DFT results

| formula | space group | case | method | theoretical bandgap [eV] | experimental value |
|---|---|---|---|---|---|
| Nb3In | P4/mmm | - | HSE06 | 0.00 | Nb3In (Pm-3n): band gap 0 eV (a metal, no gap) |
| orthorhombic calcium lead telluride (CaPb2Te3) | Immm, #71 | uniaxial strain ε = -1% along [010] | PBE0 | 2.30 | - |
| monoclinic In3Al2As2Sb3 | Cm, #8 | +1% isotropic strain within the (001) plane | AK13 | 0.91 | - |
| orthorhombic In5BSb6 | C222, #21 | - | HSE06 | 0.27 | - |
| rhombohedral tin bismuth zirconium oxide (SnBi2ZrO6) | R3, #146 | - | HSE06 | 2.61 | - |
| wurtz-stannite MgCu2SiS4 | - | - | r2SCAN0 | 4.08 | band gap 3.2 eV (powder, UV/Vis/NIR diffuse reflectance) |
| GdPd2Ga3 | P6/mmm | on the lattice of GdPd2Al3 | rVV10+U | 0.00 | - |
| t-hafnium dioxide | - | uniaxial strain ε = +1.6% along [110] | WC | 4.48 | unstrained HfO2 (monoclinic, P21/c): band gap 5.8 eV |
| Ti4MnAu3 | P4/mmm | - | v2-sregTM | 0.00 | - |
| hexagonal iridium germanide (IrGe) | P63mc, #186 | - | HSEsol | 0.00 | IrGe (Pnma): band gap 0 eV (a metal, no gap) |
| pyrite-type manganese ditelluride | Pa-3, #205 | - | PBEsol+DMFT | 0.27 | - |
| tetragonal intermetallic V2PdAu | P4/mmm, #123 | - | MS1 | 0.00 | - |
| Ba2BiTaO6 | C2/m | +1% uniaxial strain along [100] | HSE06 | 3.49 | Ba2BiTaO6 (R-3): band gap 3.2 eV (film, 40 nm, optical absorption) |
| InBr2I | P63/mmc | on the lattice of TlBr2I | HSE06 | 2.37 | - |
| monoclinic WSn2S3Te2Se | Cm, #8 | - | MS0 | 0.00 | - |
| RbTe | P-62m | at 2 GPa | HSE06 | 1.05 | - |